Q: What does HSE06 give for Hf<sub>2</sub>VIn (space group P4/mmm, no. 123) (remark: doubtful: it includes the strain energy of another functional's geometry)?
A: The formation energy is -0.13 eV/atom.

Task: estimate the HSE06 result for beta-MoSi2 (space group P6222) (+0.8% biaxial strain in the (10-10) plane).
Answer: calculated smallest direct gap 1.133 eV, energy relative to the unstrained cell 2.732 meV/atom and mean in-plane stress, positive in tension 4.280 GPa

Q: What does r2SCAN+SOC give for ZrNbGa<sub>4</sub> (space group P6/mmm, no. 191)?
A: The formation energy is -0.28 eV/atom.

Task: estimate the revTPSS result for BaSrCo<sub>2</sub>O<sub>6</sub> (space group P4/mmm, no. 123) (initial space group P4/m) (remark: doubtful: it includes the strain energy of another functional's geometry).
Answer: energy relative to the P4/mmm structure -0.01 meV/atom

Task: estimate the r2SCAN result for Ti<sub>2</sub>ZrCo<sub>3</sub> (space group P4/mmm, no. 123) (in the unit cell of Hf<sub>2</sub>ZrCo<sub>3</sub>) (remark: doubtful).
Answer: density of states within about 0.2 eV of the Fermi level 0.539 states/eV per atom, spin polarisation near the Fermi level 61.82 %, largest spin moment on one atom 1.632 μB and orbital moment of the most magnetic element 0.041 μB

Q: What does MS-B86bl give for SnPb<sub>5</sub>SeTe<sub>5</sub> (space group Cm, no. 8) (remark: doubtful)?
A: The hole mass (harmonic mean over directions) is 0.107 m_e.

Q: What does GFN1-xTB (tight binding) give for Ge7Si2C (space group R3m) (at 3 GPa)?
A: The density of states within about 0.2 eV of the Fermi level is 0.096 states/eV per atom.

Task: estimate the HSE12s result for ordered Pt<sub>3</sub>In<sub>0.5</sub>Al<sub>0.5</sub> (space group P4/mmm, no. 123).
Answer: volume 15.3 Å³/atom

Q: What does PET-OMat-S (machine-learned potential) give for CdSnCl<sub>6</sub> (space group R-3, no. 148)?
A: The elastic constant C44 is 14.15 GPa, the Poisson's ratio (Hill average) is 0.249, the longitudinal speed of sound in a polycrystal is 3.132 km/s, the transverse speed of sound in a polycrystal is 1.810 km/s and the elastic Debye temperature is 200.7 K.

Task: estimate the HSE06 result for Sr<sub>3</sub>Al<sub>3</sub>Si<sub>2</sub>SbO<sub>14</sub> (space group P321, no. 150) (under biaxial strain of +1.5% in the (0001) plane).
Answer: lattice constant a 8.350 Å, lattice constant c 4.963 Å, density 4.132 g/cm³, mean distance to the nearest neighbour 1.813 Å, shortest distance from Sb to its first shell of neighbours 1.978 Å and longest distance from Sb to its first shell of neighbours 1.978 Å

Task: estimate the HSE06+D3 result for Al<sub>2</sub>GaTe<sub>3</sub> (space group C2/m, no. 12).
Answer: calculated smallest direct gap 2.098 eV

Task: estimate the PET-OMat-S (machine-learned potential) result for CoRu3Ni3 (space group Imm2) (remark: without LO-TO splitting).
Answer: highest zone-center phonon frequency 249 cm-1

Q: What does PBEsol give for Be2SnPbAs4 (space group I-4) (at 2 GPa)?
A: The volume is 21.8 Å³/atom.

Q: What does optPBE-vdW give for La<sub>2</sub>NP (space group P4/nmm, no. 129)?
A: The formation energy is -1.43 eV/atom.

Task: estimate the v2-sregTM result for ε-Co<sub>3</sub>N (ferromagnetic order).
Answer: net magnetic moment 0.79 μB/atom

Task: estimate the PET-MAD-S 1.6 (machine-learned potential) result for MgZnLa2Ge2 (space group Immm) (remark: without LO-TO splitting).
Answer: highest zone-center phonon frequency 242 cm-1

Task: estimate the PBEsol result for Mn<sub>4</sub>Ni<sub>5</sub> (space group I4/mmm, no. 139) (under biaxial strain of -1.5% in the (001) plane) (remark: not the ground state).
Answer: net magnetic moment 1.58 μB/atom

Task: estimate the HSE06 result for Ag2BiSbO4 (space group C2) (on the lattice of K2BiSbO4).
Answer: calculated band gap 2.24 eV

Q: What does r2SCAN give for YGaN<sub>2</sub> (space group R-3m, no. 166)?
A: The lowest optical phonon at the zone centre (negative if imaginary) is 72.54 cm⁻¹.

Q: What does r2SCAN+rVV10 give for litharge (PbO) (+1% axial strain in the [110] direction)?
A: The energy relative to the unstrained cell is 0.774 meV/atom and the uniaxial stress, positive in tension is 1.238 GPa.

Task: estimate the PBEsol result for Fe<sub>3</sub>Ir<sub>2</sub>Ni<sub>5</sub> (space group P3m1, no. 156).
Answer: density of states within about 0.2 eV of the Fermi level 1.335 states/eV per atom, spin polarisation near the Fermi level -15.72 % and largest spin moment on one atom 2.530 μB

Task: estimate the HSE06 result for Ag<sub>2</sub>InSbSe<sub>4</sub> (space group Fmmm, no. 69).
Answer: density of states within about 0.4 eV of the Fermi level 0.320 states/eV per atom

In experiments on unstrained K4OBr2 (I4/mmm), the volume is 31.25 Å³/atom (diffraction).
Task: estimate the vdW-DF-cx result for anti-K2NiF4-type K<sub>4</sub>OBr<sub>2</sub> (+2% axial strain in the [110] direction).
Answer: volume 31.7 Å³/atom

Q: What does r2SCAN give for rhombohedral Be₂IrZnO₆ (space group R-3)?
A: The density is 6.515 g/cm³, the mean distance to the nearest neighbour is 1.644 Å, the lattice constant a is 4.834 Å, the lattice constant c is 14.04 Å and the mean distance from the Be site to its 6 nearest neighbours is 2.182 Å.

Q: What does r2SCAN give for LiBi4Nb3O14 (space group C2/c)?
A: The lowest optical phonon at the zone centre (negative if imaginary) is 42.12 cm⁻¹, the mean electronic relative permittivity is 5.718 and the long-wavelength refractive index (mean over directions) is 2.391.

Task: estimate the LDA result for Ni<sub>3</sub>N<sub>2</sub> (space group R-3c, no. 167).
Answer: density of states within about 0.2 eV of the Fermi level 1.149 states/eV per atom

Task: estimate the r2SCAN result for Al$_2$LuO$_6$Y (space group #164) (+2% [1$\bar{1}$00] uniaxial strain, lateral dimensions fixed).
Answer: hole mass (harmonic mean over directions) 1.265 m_e, energy relative to the unstrained cell 3.484 meV/atom and uniaxial stress, positive in tension 5.372 GPa

Q: What does v2-sregTM give for TaCo2 (space group Cmmm)?
A: The calculated band gap is 0.00 eV.

Q: What does MACE-MPA-0 (machine-learned potential) give for LaCeMn<sub>2</sub>Al<sub>6</sub> (space group Fm-3m, no. 225)?
A: The volume is 19.2 Å³/atom.

Task: estimate the r2SCAN result for Ni<sub>9</sub>Al<sub>2</sub>Si (space group P4/mmm, no. 123) (under an applied pressure of 4.5 GPa).
Answer: change in volume -1.990 %

In experiments on Ga2Se2Te (I41md), the volume is 28.26 Å³/atom (diffraction).
Q: What does LDA give for Ga<sub>2</sub>Se<sub>2</sub>Te (space group R3m, no. 160)?
A: The volume is 22.7 Å³/atom.

Q: What does r2SCAN give for Sr<sub>2</sub>LaTaO<sub>6</sub> (space group C2/m, no. 12)?
A: The hole mass (harmonic mean over directions) is 3.224 m_e.